Computed values

compound	space group	system	method	remark	result	experimental value
Cu$_2$TeF$_6$	P$\bar{3}$1m, #162	-	SevenNet-l3i5+D3(BJ) (machine-learned potential)	doubtful: the cell is unstable against strain in DFT	C$_{11}$ 74.53 GPa; C$_{12}$ 65.44 GPa; C$_{13}$ 65.61 GPa; C$_{33}$ 73.17 GPa; C$_{44}$ -12.72 GPa	-
KNbO3	Amm2	+2.25% shear strain between [001] and [100]	r²SCAN+D3(BJ)-ATM	-	theoretical lowest direct bandgap 3.453 eV	-
CO$_2$	Cc, #9	-	DFT (LDA)	doubtful: it includes the strain energy of another functional's geometry	ΔH$_f$ -1.19 eV per atom	-
KGeNO	Pmmn, #59	-	DFT-r2SCAN	-	ΔH$_f$ -0.74 eV per atom	-
Na$_3$BiS$_4$	I$\bar{4}$2m, #121	-	DFT-PBEsol	without LO-TO splitting	highest Γ-point phonon frequency 320 1/cm	-
ZrHfZn	I4mm, #107	using the ZrTiZn cell parameters	DFT-HSE06	-	minimum optical phonon frequency ω$_{min}$ at the Γ point (imaginary modes negative) 156.2 1/cm	-
Ta$_2$Nb$_3$VAsP$_5$	Cm, #8	-	DFT-r2SCAN	-	mean density of states in a window of roughly ±0.4 eV centred on E$_F$ 0.265 states/eV per atom; mixing energy relative to Ta$_2$Nb$_4$AsP$_5$ and Ta$_2$V$_4$AsP$_5$ in the Cm structure 15.49 meV atom⁻¹	-
InScAlN3	C2/m	-	DFT-PBEsol	doubtful	hole effective mass m$_h$* harmonically averaged over directions 0.545 m0	-
ordered In$_{0.5}$Al$_{0.5}$BN$_2$	Pm, #6	using the GaAlB$_2$N$_4$ cell parameters	GW (G0W0@r²SCAN)	-	theoretical lowest direct bandgap 4.163 eV	-
W$_3$Mo$_2$Ru	P4/mmm, #123	-	DFT-HSE06	-	theoretical bandgap energy 0.00 eV	-
Sn2HfSiO8	Cmmm	-	DFT-r2SCAN	-	minimum optical phonon frequency ω$_{min}$ at the Γ point (imaginary modes negative) 79.03 1/cm; lattice thermal conductivity (κ$_{xx}$ + κ$_{yy}$ + κ$_{zz}$)/3 at 300 K 13.63 W/m-K; mean phonon thermal conductivity κ$_{ph}$ at 300 K, excluding phonon-isotope scattering 13.84 W/m-K	-
LiLu$_2$NbO$_6$	R3, #146	using the LiSc$_2$NbO$_6$ cell parameters	HSE06+BSE	doubtful	E$_B$ of the lowest-lying direct exciton 1.114 eV; energy of the first bright exciton 4.703 eV; BSE refractive index at 589 nm 2.176	-
InGaSe$_3$	P6$_3$/mmc, #194	-	DFT (LDA)	-	V/N 24.0 Å3/atom	-
NiS	Fm$\bar{3}$m, #225	-	DFT-PBEsol	-	V/N 12.6 Å3/atom	NiS (R3m): volume 13.96 Å³/atom (diffraction)
HfMnAu$_4$	P4/mmm, #123	at a pressure of 8 GPa	DFT-PBEsol	-	minimum optical phonon frequency ω$_{min}$ at the Γ point (imaginary modes negative) 64.30 1/cm	-
YAlO$_3$	P3m1, #156	-	GAM	-	minimum optical phonon frequency ω$_{min}$ at the Γ point (imaginary modes negative) 120.9 1/cm; average ε$_∞$ 3.631; polarization-averaged long-wavelength refractive index 1.905; optical anisotropy Δn (n$_e$ − n$_o$) -0.135	YAlO3 (Pnma): size of the birefringence 0.017 (single crystal, at 589 nm); YAlO3 (orthorhombic distorted perovskite (Pbnm), Pnma): electronic permittivity 3.677 (single crystal, along a, 300 K, spectroscopic ellipsometry); YAlO3 (perovskite): refractive index 1.94 (emission peak 347 nm)
BaPt$_2$Zn$_2$	I4/mmm, #139	at a pressure of 1 GPa	DFT-HSE06	-	mean density of states in a window of roughly ±0.2 eV centred on E$_F$ 0.269 states/eV per atom	-
NiAl$_2$	Immm, #71	-	DFT-r2SCAN	-	V/N 14.3 Å3/atom	-
Ca$_3$S$_2$Se	P$\bar{3}$m1, #164	under biaxial strain of -3.6% in the (10$\bar{1}$0) plane, other dimensions fixed	PET-MAD-S 1.6 (machine-learned potential)	-	E$_{strain}$ 28.83 meV atom⁻¹; mean in-plane stress σ$_∥$ (positive = tensile) -5.733 GPa	-
Sc$_3$Zn$_2$Ga	P$\bar{3}$m1, #164	-	HSEsol+SOC	without LO-TO splitting	highest Γ-point phonon frequency 243 1/cm	-
MnCo4Ga3	R-3m	-1.2% biaxial strain in the (0001) plane	DFT-r2SCAN	-	out-of-plane strain normal to (0001) 0.732 %	-
Al$_3$BP$_3$As	Pmm2, #25	(001) plane strained biaxially by +1%	DFT-PBEsol	-	V/N 18.7 Å3/atom	-
AgZn$_2$GaS$_4$	I$\bar{4}$2m, #121	-	DFT-r2SCAN	-	minimum optical phonon frequency ω$_{min}$ at the Γ point (imaginary modes negative) 58.34 1/cm; lattice thermal conductivity (κ$_{xx}$ + κ$_{yy}$ + κ$_{zz}$)/3 at 300 K 5.245 W/m-K; κ$_{ph}$(300 K) perpendicular to the c axis 5.408 W/m-K; κ$_L$ along the c axis at 300 K 4.920 W/m-K; mean phonon thermal conductivity κ$_{ph}$ at 300 K, excluding phonon-isotope scattering 5.312 W/m-K	-
SrLaCdIn	F$\bar{4}$3m, #216	-	vdW-DF	-	mean density of states in a window of roughly ±0.2 eV centred on E$_F$ 0.646 states/eV per atom; avg. Fermi velocity v$_F$ 3.635 10⁵ m/s	-